Computed values

Au<sub>2</sub>SbCl (R3m)
functional: PBEsol+D4
volume: 24 Å³ per atom

ZrWO5 (Pm), -3% biaxial strain in the (100) plane
functional: GGA-PBEsol
volume: 13 Å³ per atom

rutile MgF<sub>2</sub>, under an applied pressure of 10 GPa
functional: r2SCAN meta-GGA
volume: 10 Å³ per atom
observed: MgF2 (P42/mnm) at ambient pressure: volume 10.88 Å³/atom (diffraction)

ordered MoS<sub>1.5</sub>Se<sub>0.5</sub> (P3m1)
functional: PBE+D3(BJ)
volume: 18 Å³ per atom

alpha-quartz SiO<sub>2</sub>
functional: GGA-PBE
volume: 13 Å³ per atom
observed: volume 12.56 Å³/atom (298 K, diffraction)

In<sub>2</sub>AlNSb<sub>2</sub> (I-4m2)
functional: DFT-LDA
volume: 25 Å³ per atom

ordered PbS<sub>0.2</sub>Te<sub>0.8</sub> (I4/mmm), under an applied pressure of 1.5 GPa
functional: GGA-PBEsol
volume: 31 Å³ per atom

Sc4In2AlN7 (R3m), -1.5% uniaxial strain along [0001]
functional: PET-OMat-S (machine-learned potential)
volume: 11 Å³ per atom

CaF2 (Fm-3m), +0.5% biaxial strain in the (111) plane
functional: PET-MAD-S 1.6 (machine-learned potential)
volume: 14 Å³ per atom
observed: unstrained CaF2 (Fm-3m): volume 13.59 Å³/atom (diffraction)

Mn<sub>2</sub>OS (R-3m), alternating spin-up and spin-down (10-10) planes
functional: DFT-LDA
volume: 12 Å³ per atom

HoFe4C4 (P4_2/nmc)
functional: GGA-PBE
volume: 9 Å³ per atom

RuPdGe<sub>2</sub> (P2<sub>1</sub>), under biaxial strain of -2.4% in the (001) plane
functional: MACE-MPA-0 (machine-learned potential)
volume: 15 Å³ per atom

Ge<sub>7</sub>C (Amm2)
functional: r2SCAN meta-GGA
volume: 20 Å³ per atom

Ge<sub>3</sub>N<sub>4</sub> (I-43d), uniaxial strain ε = -1.2% along [110]
functional: MACE-MPA-0 (machine-learned potential)
volume: 12 Å³ per atom

SnGe3 (R3m), +0.5% biaxial strain in the (0001) plane
functional: SevenNet-0 (machine-learned potential)
volume: 27 Å³ per atom

MoZr<sub>2</sub>TiSi<sub>8</sub> (Amm2)
functional: r2SCAN meta-GGA
volume: 15 Å³ per atom